{"compound": "ordered Ta0.5Nb0.5N", "space_group": "P-6", "method": "PET-OMat-S (machine-learned potential)", "Hill shear modulus [GPa]": 168.9, "VRH Young's modulus [GPa]": 425.1, "elastic tensor component C11 [GPa]": 490.4, "elastic tensor component C12 [GPa]": 213.1, "elastic tensor component C13 [GPa]": 158.0, "elastic tensor component C33 [GPa]": 605.9}
{"compound": "Zr3Si3N8", "space_group": "Pm", "method": "MACE-MPA-0+D3(BJ) (machine-learned potential)", "Hill shear modulus [GPa]": 19.42, "VRH Young's modulus [GPa]": 55.43, "Hill-averaged Poisson ratio": 0.427, "polycrystalline longitudinal sound velocity [km/s]": 6.084, "shear sound speed (polycrystalline) [km/s]": 2.171, "Debye temperature from elastic constants [K]": 308.2}
{"compound": "ZrVAl6", "space_group": "P4/mmm", "method": "MACE-MPA-0 (machine-learned potential)", "Hill shear modulus [GPa]": 57.18, "VRH Young's modulus [GPa]": 146.1, "elastic tensor component C11 [GPa]": 160.4, "elastic tensor component C12 [GPa]": 73.60, "elastic tensor component C13 [GPa]": 86.27, "elastic tensor component C33 [GPa]": 173.8}
{"compound": "cubic CsSnBr3", "space_group": "Pm-3m", "method": "DFT-PBE", "Hill shear modulus [GPa]": 8.61, "VRH Young's modulus [GPa]": 22.51, "elastic tensor component C11 [GPa]": 43.46, "elastic tensor component C12 [GPa]": 7.49, "elastic tensor component C44 [GPa]": 4.99}
{"compound": "PtPd2Ni5Si8", "space_group": "Pm", "method": "PET-OMat-S (machine-learned potential)", "Hill shear modulus [GPa]": 58.55, "VRH Young's modulus [GPa]": 156.4}
{"compound": "CoNi3Cu8", "space_group": "Pm-3m", "method": "SevenNet-l3i5 (machine-learned potential)", "Hill shear modulus [GPa]": 1.97, "VRH Young's modulus [GPa]": 5.88, "elastic tensor component C11 [GPa]": 127.3, "elastic tensor component C12 [GPa]": 125.0, "elastic tensor component C44 [GPa]": 2.80, "Hill-averaged Poisson ratio": 0.492}
{"compound": "high quartz (SiO2)", "method": "DFT-PBE", "Hill shear modulus [GPa]": 29.62, "VRH Young's modulus [GPa]": 82.79, "ΔE relative to P3221 [meV per atom]": 2.22, "Hill-averaged Poisson ratio": 0.398, "polycrystalline longitudinal sound velocity [km/s]": 8.577, "experimental value": "shear modulus 41.5 GPa (beta quartz), Young's modulus 99.1 GPa (beta quartz), Poisson's ratio 0.194 (high quartz, high-temperature phase), longitudinal speed of sound 6.964 km/s (β-quartz, single crystal, 1000 K, Hill average from single-crystal constants, resonance)"}
{"compound": "PdAuBi4Sb4", "space_group": "C222", "method": "MACE-MPA-0 (machine-learned potential)", "Hill shear modulus [GPa]": 8.74, "VRH Young's modulus [GPa]": 24.95, "Hill-averaged Poisson ratio": 0.427, "polycrystalline longitudinal sound velocity [km/s]": 2.674, "shear sound speed (polycrystalline) [km/s]": 0.956, "Debye temperature from elastic constants [K]": 106.2}
{"compound": "Fe3Co4Pt", "space_group": "Cmmm", "method": "MACE-MPA-0 (machine-learned potential)", "Hill shear modulus [GPa]": 69.44, "VRH Young's modulus [GPa]": 187.1, "Hill-averaged Poisson ratio": 0.347, "polycrystalline longitudinal sound velocity [km/s]": 5.403, "shear sound speed (polycrystalline) [km/s]": 2.613, "Debye temperature from elastic constants [K]": 379.7}
{"compound": "CuFePt2F12", "space_group": "P-1", "method": "MACE-MPA-0 (machine-learned potential)", "Hill shear modulus [GPa]": 22.03, "VRH Young's modulus [GPa]": 54.64}
{"compound": "Hf3CN2", "space_group": "Cmmm", "method": "PET-OMat-S (machine-learned potential)", "Hill shear modulus [GPa]": 163.5, "VRH Young's modulus [GPa]": 402.8, "highest zone-center phonon frequency of the computed cell [cm^-1]": 603.0, "ΔE relative to the I4/mmm configuration [meV per atom]": 0.020, "Hill-averaged Poisson ratio": 0.232, "polycrystalline longitudinal sound velocity [km/s]": 5.929}
{"compound": "wurtzite HgTe", "method": "Stillinger-Weber (force field)", "Hill shear modulus [GPa]": 14.44, "VRH Young's modulus [GPa]": 38.89, "elastic tensor component C11 [GPa]": 62.67, "elastic tensor component C12 [GPa]": 33.64, "elastic tensor component C13 [GPa]": 30.60, "elastic tensor component C33 [GPa]": 65.70, "experimental value": "HgTe (F-43m): shear modulus 14.7 GPa, Young's modulus 39.4 GPa (290 K, Hill average from single-crystal stiffnesses)"}
{"compound": "Ta2V2TiC5", "space_group": "I4/mmm", "method": "SevenNet-l3i5 (machine-learned potential)", "Hill shear modulus [GPa]": 165.2, "VRH Young's modulus [GPa]": 420.7, "elastic tensor component C11 [GPa]": 532.7, "elastic tensor component C12 [GPa]": 262.0, "elastic tensor component C13 [GPa]": 128.6, "elastic tensor component C33 [GPa]": 679.9}
{"compound": "Rb2BiNbO6", "space_group": "Fm-3m", "method": "PET-OMAD-S (machine-learned potential)", "Hill shear modulus [GPa]": 92.88, "VRH Young's modulus [GPa]": 227.4, "elastic tensor component C11 [GPa]": 298.7, "elastic tensor component C12 [GPa]": 56.56, "elastic tensor component C44 [GPa]": 77.70, "Hill-averaged Poisson ratio": 0.224}
{"compound": "NiAs-type PtBi", "method": "PET-OMat-S (machine-learned potential)", "Hill shear modulus [GPa]": 30.38, "VRH Young's modulus [GPa]": 83.26, "elastic tensor component C11 [GPa]": 140.9, "elastic tensor component C12 [GPa]": 89.84, "elastic tensor component C13 [GPa]": 77.60, "elastic tensor component C33 [GPa]": 198.3}
{"compound": "Mn3Ni", "space_group": "Pm-3m", "method": "PET-OMat-S (machine-learned potential)", "remark": "not the ground state", "Hill shear modulus [GPa]": 90.61, "VRH Young's modulus [GPa]": 228.6, "elastic tensor component C11 [GPa]": 220.6, "elastic tensor component C12 [GPa]": 129.3, "elastic tensor component C44 [GPa]": 142.9}